Calculations on CrMnPt₄Al₂ (P4/mmm, no. 123) (on the lattice of CrMnRh4Al2) with r2SCAN yield a DOS within ~0.2 eV of EF of 0.534 states/eV per atom, a spin polarization near EF of 7.06 %, a largest atomic spin magnetic moment of 3.960 μB and an orbital moment of the most magnetic element of 0.023 μB.
With PBEsol, we obtain for Sc₅IrGa₂ (I4/mmm, no. 139) a bulk modulus B of 95 GPa.
With r2SCAN, we obtain for Ti₂SnSiO₈ (Imm2, no. 44) a mass density of 5.038 g/cm³, an average distance from each atom to its closest neighbor of 1.864 angstrom, an a of 6.410 angstrom, a lattice parameter b of 6.421 angstrom, a c-axis length of 5.934 angstrom and a ⟨d⟩ from the Ti site to its 6 NNs of 1.967 angstrom.
Calculations on Ba₂PtCoSb₂ (P-6m2, no. 187) with HSE06 (remark: doubtful) yield a mean atomic volume of 30.0 Å^3/atom.
Calculations on BaVP2 (P4/nmm) with PBEsol yield a mean atomic volume of 22.9 Å^3/atom.
Calculations on CF5NS2 (P-1) with HSE06+D3 yield a calculated direct gap Eg,dir of 4.832 eV.
With MS0, we obtain for BiCl₅ (P6₃/mmc, no. 194) (remark: doubtful) a hole conductivity effective mass (directional harmonic mean) of 4.721 m_0.
Calculations on Cs3Rb2AuSbP (R3m) with PBEsol+D3 (remark: doubtful: it includes the strain energy of another functional's geometry) yield a formation enthalpy of -0.40 eV per atom.
With r2SCAN, we obtain for Mn₄GeC₂As (P-6m2, no. 187) (remark: doubtful) an orbital moment of the most magnetic element of 0.008 μB.
Calculations on Ga4TaNb3O16 (C2) (-2.4% uniaxial strain along [001]) with r2SCAN yield a mean atomic volume of 10.5 Å^3/atom.
With PBEsol, we obtain for Hf₂V₆SiGe₃ (C2, no. 5) (on the lattice of Hf2Ta6SiGe3) a calculated energy band gap of 0.00 eV.
Calculations on Ti2Cu3Ag3 (Pmm2) (+2.4% biaxial strain in the (001) plane) with PBEsol yield a DOS within ~0.2 eV of EF of 0.703 states/eV per atom, an elastic strain energy of 10.25 meV/atom and an avg. in-plane stress (+ = tension) of 5.019 GPa.
Calculations on InAl3As2P2 (Pm) with r2SCAN yield a formation enthalpy of -0.60 eV per atom.
With LDA, we obtain for RbCdCO₃F (P-6m2, no. 187) (remark: doubtful: it includes the strain energy of another functional's geometry) a formation enthalpy of -1.88 eV per atom.
With HSE06, we obtain for Ge₂Se₃ (Pnma, no. 62) (on the lattice of Ge2S3) a calculated energy band gap of 0.00 eV. Experiment gives unstrained Ge2Se3 (amorphous) an optical gap of 1.8 eV.
With HSE06, we obtain for Hf2Si (I4/mcm) (-1.5% uniaxial strain along [100]) a DOS within ~0.2 eV of EF of 0.267 states/eV per atom.
With HSE06+D3, we obtain for C₃H₃BrO₂ (Cmc2₁, no. 36) a lattice parameter b of 10.73 angstrom, a c-axis length of 6.394 angstrom, a mass density of 2.273 g/cm³, an average distance from each atom to its closest neighbor of 1.206 angstrom, a shortest H nearest-neighbour distance of 1.008 angstrom and a distance from hydrogen to the furthest atom in its first coordination sphere of 1.101 angstrom. Experiment gives it a = 6.503, b = 10.85, c = 6.429 Å (291 K, diffraction, on the paper's own axes).
Calculations on C₆H₃I₃ (P2₁2₁2₁, no. 19) (at 4.5 GPa) with HSE06+D3 yield a calculated energy band gap of 3.62 eV.
Calculations on AgCo₄ (I4/m, no. 87) (on the lattice of RhCo4) with PBEsol yield a calculated energy band gap of 0.00 eV.
With M05-2X, we obtain for Cd₂HgSe₃ (Imm2, no. 44) a calculated direct gap Eg,dir of 3.071 eV.
With PBEsol, we obtain for In₅AlP₄Sb₂ (P3m1, no. 156) a formation enthalpy of -0.14 eV per atom.
With r2SCAN, we obtain for AuAg6 (R-3m) (at 2.5 GPa) an a of 4.593 angstrom, a c-axis length of 19.66 angstrom, a mass density of 11.71 g/cm³, an average distance from each atom to its closest neighbor of 2.801 angstrom, a shortest Ag nearest-neighbour distance of 2.796 angstrom and a distance from silver to the furthest atom in its first coordination sphere of 2.822 angstrom.
Calculations on Na₂TlAsO₄ (I-42m, no. 121) with SevenNet-l3i5 (machine-learned potential) (remark: without LO-TO splitting) yield an ω_max(Γ) of 740 cm^-1.
With MGGAC, we obtain for SiC (P3m1, no. 156) (+2% biaxial strain in the (11-20) plane) a hole conductivity effective mass (directional harmonic mean) of 0.596 m_0. Experimentally, unstrained SiC (6H, P63mc) has a hole mass of 1 m_e (single overall value).
With PBEsol, we obtain for Pt4Mn5 (I4/mmm) (on the lattice of Pt4Ni5) (remark: doubtful) a net spin moment of 0.62 μ_B/atom.
Calculations on double perovskite Ba₂YNbO₆ (+1.6% biaxial strain in the (001) plane) with PBEsol yield a mean atomic volume of 15.2 Å^3/atom. Measurements on unstrained Ba2YNbO6 (Fm-3m) find a volume of 14.99 Å³/atom (diffraction).
Calculations on V₅Al (C2/m, no. 12) with r2SCAN yield a mean atomic volume of 13.6 Å^3/atom.
Calculations on KRhF₆ (R-3, no. 148) (-1% biaxial strain in the (10-10) plane) with r2SCAN yield a net spin moment of 0.25 μ_B/atom.
With r2SCAN, we obtain for COTe (R3m, no. 160) (at 2 GPa) an effective mass of electrons of 0.87 m_0.
With r2SCAN, we obtain for EuLiTeF (P4/nmm, no. 129) a net spin moment of 1.75 μ_B/atom.
With MS2, we obtain for LaB4C4 (P-6m2) a DOS within ~0.2 eV of EF of 0.407 states/eV per atom.
Calculations on Hf2Ti2Cr3N7 (R3m) with TM (remark: doubtful: it includes the strain energy of another functional's geometry) yield a formation enthalpy of -1.30 eV per atom.